Calculated properties

At the PBE+D3 level, Zn2Te3O8 (space group C2/c) shows an E_f of -1.18 eV per atom. In experiments on it, the formation enthalpy is -1722 kJ/mol, or -1.373 eV/atom (powder, 298.15 K, acid-solution calorimetry in 5 N HCl).

At the LAK level, zincblende GaSb (space group F-43m, cubic) shows an E_f of -0.29 eV per atom. As measured, it has a formation enthalpy of -41.9 kJ/mol.

At the HSE06 level, CsCdAuS2 (space group Cmme, orthorhombic) shows an E_f of -0.82 eV per atom.

According to r2SCAN+D4, rocksalt AgF (space group Fm-3m, cubic) has an E_f of -1.14 eV per atom. Measurements on it find a formation enthalpy of -204.6 kJ/mol (rock salt (B1), 298.15 K).

According to vdW-DF3-opt2, chalcopyrite LiInTe2 has an E_f of -0.59 eV per atom.

According to vdW-DF2, L21 Ni2TaAl has an E_f of -0.45 eV per atom.

At the r2SCAN+D4 level, Tm2CdS4 (space group Fd-3m, cubic) shows an E_f of -1.98 eV per atom.

At the PBE+D3 level, YCo3B2 (space group P6/mmm, hexagonal) shows an E_f of -0.54 eV per atom.

According to r²SCAN, Ca5(BO3)3F (space group Cm, monoclinic) has an E_f of -3.23 eV per atom.

At the BEEF-vdW level, Bi3(TeO6)(BO3) (space group P63, hexagonal) shows an E_f of -1.46 eV per atom.

At the LDA level, K2Mg(CO3)2 (space group R-3m, rhombohedral) shows an E_f of -2.20 eV per atom.

According to PBE, MnB4 (space group P21/c, monoclinic) has an E_f of -0.29 eV per atom.